{"formula": "Ca2CuO3", "sg": "Immm", "case": "(100) surface, 8.1 Å film", "xc": "HSEsol", "theoretical bandgap energy [eV]": 0.00, "lab value": "bulk Ca2CuO3 (Immm): band gap = 1.7 eV (electron spectroscopy)"}
{"formula": "CsVO3 (cesium vanadium trioxide)", "sg": "Pbcm", "case": "(010) slab, 6.1 Å thin film", "xc": "hybrid DFT (HSE06)", "theoretical bandgap energy [eV]": 4.66, "lab value": "bulk CsVO3 (Pbcm): optical gap = 3.4 eV (absorption edge, approximate)"}
{"formula": "Mg2CdZnO4", "sg": "Cm", "xc": "HISS", "theoretical bandgap energy [eV]": 3.63}
{"formula": "BiSbSSeTe", "sg": "Pm", "xc": "PBEsol+D3", "theoretical bandgap energy [eV]": 0.15}